- α-V2O5: DFT (PBEsol) calculated Eg (direct) 2.048 eV; vs lab value: smallest direct gap 2.3 eV (powder, diffuse reflectance)
- AlTaN2O (010) surface in Cc, 6.1 Å thin film: vdW-DF-cx calculated Eg (direct) 1.358 eV